First-principles data

We ran LDA on chalcopyrite CuAlSe$_{2}$ and found that its density is 4.958 g/cm³, its mean distance to the nearest neighbour is 2.375 Å, its lattice constant a is 5.511 Å, its lattice constant c is 10.96 Å and its mean distance from Al to its 4 nearest neighbours is 2.395 Å. In experiments on CuAlSe2 (I-42d), the density is 4.69 g/cm³ (chalcopyrite, 298 K) and a = 5.617, c = 10.922 Å (diffraction).
When Ti3Mo2WSe12 (P-62m) is calculated with PBE+D3(BJ), the density is 6.652 g/cm³, the mean distance to the nearest neighbour is 2.541 Å, the lattice constant a is 5.812 Å, the lattice constant c is 12.52 Å, the mean distance from Mo to its 6 nearest neighbours is 2.545 Å and the mean distance from W to its 6 nearest neighbours is 2.544 Å.